{"formula": "ThTe3 (thorium tritelluride)", "sg": "P2_1/m", "xc": "r2SCAN+D3(BJ)", "E_f [eV/atom]": -1.15}
{"formula": "HfSTe", "sg": "P3m1", "xc": "PBE+D3(BJ)", "E_f [eV/atom]": -1.25}
{"formula": "Co2Ag2Si3Ge", "sg": "Pm", "xc": "PET-OMat-S (machine-learned potential)", "E_f [eV/atom]": -0.07}
{"formula": "LaAgAl3", "sg": "I4mm", "xc": "DFT (PBE)", "E_f [eV/atom]": -0.45}
{"formula": "Mo3GeSi5", "sg": "Cm", "xc": "PET-OMAD-S (machine-learned potential)", "E_f [eV/atom]": -0.53}
{"formula": "Na3LiH8O4Cl4", "sg": "C2/m", "xc": "DFT (LDA)", "remark": "doubtful: it includes the strain energy of another functional's geometry", "E_f [eV/atom]": -1.53}
{"formula": "pyrochlore La2Ti2O7", "sg": "Fd-3m", "xc": "MACE-MPA-0 (machine-learned potential)", "E_f [eV/atom]": -3.46}
{"formula": "GeHf2O6", "sg": "C222", "xc": "MACE-MPA-0 (machine-learned potential)", "E_f [eV/atom]": -2.89}
{"formula": "As2SSeBr2", "sg": "P2_1/m", "xc": "PBE+D3(BJ)", "E_f [eV/atom]": -0.41}
{"formula": "Te2GeO6", "sg": "P21/c", "xc": "SevenNet-0 (machine-learned potential)", "E_f [eV/atom]": -1.28}
{"formula": "wurtzite MgTe", "sg": "P63mc", "experiment": "formation enthalpy = -208 kJ/mol (wurtzite (B4), 298 K)", "xc": "PET-OMAD-S (machine-learned potential)", "E_f [eV/atom]": -0.83}
{"formula": "t-barium tetrafluorostannate", "case": "nanosheet, 1-layer", "xc": "SevenNet-0+D3(BJ) (machine-learned potential)", "E_f [eV/atom]": -3.11}
{"formula": "CsLuS2", "sg": "R-3m", "xc": "DFT (r2SCAN)", "E_f [eV/atom]": -2.09}
{"formula": "Ta2NbVO10", "sg": "Pm", "xc": "DFT (r2SCAN)", "remark": "doubtful: it includes the strain energy of another functional's geometry", "E_f [eV/atom]": -2.74}
{"formula": "Al2HfO5", "sg": "Cmcm", "xc": "MACE-MPA-0 (machine-learned potential)", "E_f [eV/atom]": -3.32}
{"formula": "Ca3Hg2", "sg": "P4/mbm", "experiment": "formation enthalpy = -239 kJ/mol (298 K, Knudsen effusion mass spectrometry)", "xc": "PET-OMAD-S (machine-learned potential)", "E_f [eV/atom]": -0.52}
{"formula": "Zn2Cd2S3Se", "sg": "Cm", "xc": "PET-OMAD-S (machine-learned potential)", "E_f [eV/atom]": -0.67}
{"formula": "Ag3AsO4 (silver(I) arsenate)", "sg": "P-43n", "experiment": "formation enthalpy = -634 kJ/mol (at 298 K)", "xc": "DFT (PBE)", "remark": "doubtful", "E_f [eV/atom]": -0.57}
{"formula": "RuIrO4", "sg": "P-42_1m", "xc": "DFT (LDA)", "E_f [eV/atom]": -1.40}
{"formula": "YInO3 (yttrium indium oxide)", "sg": "Pm", "xc": "DFT (PBEsol)", "E_f [eV/atom]": -2.58}
{"formula": "CsSnI2Cl", "sg": "P4/mmm", "xc": "revTPSS", "remark": "doubtful: it includes the strain energy of another functional's geometry", "E_f [eV/atom]": -1.21}
{"formula": "FeSb2 (iron diantimonide)", "sg": "Pnnm", "experiment": "formation enthalpy = -15.1 kJ/mol (298 K)", "xc": "DFT (r2SCAN)", "remark": "doubtful: it includes the strain energy of another functional's geometry", "E_f [eV/atom]": 0.13}
{"formula": "CoAl2", "sg": "P2/m", "xc": "RPBE", "remark": "doubtful: it includes the strain energy of another functional's geometry", "E_f [eV/atom]": -0.32}
{"formula": "GeSiCSn", "sg": "R3m", "xc": "DFT (PBEsol)", "remark": "doubtful: it includes the strain energy of another functional's geometry", "E_f [eV/atom]": 0.38}
{"formula": "ordered Hf0.75Zr0.25O2", "sg": "P1", "xc": "DFT (r2SCAN)", "remark": "doubtful: it includes the strain energy of another functional's geometry", "E_f [eV/atom]": -3.90}
{"formula": "TiGeO4", "sg": "Immm", "xc": "DFT (PBE)", "remark": "doubtful: it includes the strain energy of another functional's geometry", "E_f [eV/atom]": -2.19}
{"formula": "NbPSe", "sg": "Immm", "xc": "rev-vdW-DF2", "remark": "doubtful: it includes the strain energy of another functional's geometry", "E_f [eV/atom]": -0.77}
{"formula": "SnGeSeTe", "sg": "Pmc2_1", "xc": "DFT (LDA)", "remark": "doubtful: it includes the strain energy of another functional's geometry", "E_f [eV/atom]": -0.17}
{"formula": "HfPtS2Se2", "sg": "Pm", "xc": "rev-vdW-DF2", "E_f [eV/atom]": -0.92}
{"formula": "MgZn5O6", "sg": "Cm", "xc": "rSCAN", "remark": "doubtful: it includes the strain energy of another functional's geometry", "E_f [eV/atom]": -1.89}
{"formula": "NaCl-type yttrium monosulfide", "xc": "PET-MAD-S 1.6 (machine-learned potential)", "E_f [eV/atom]": -2.31}
{"formula": "Li3GaAlInO6", "sg": "Cm", "xc": "MACE-MPA-0 (machine-learned potential)", "E_f [eV/atom]": -2.23}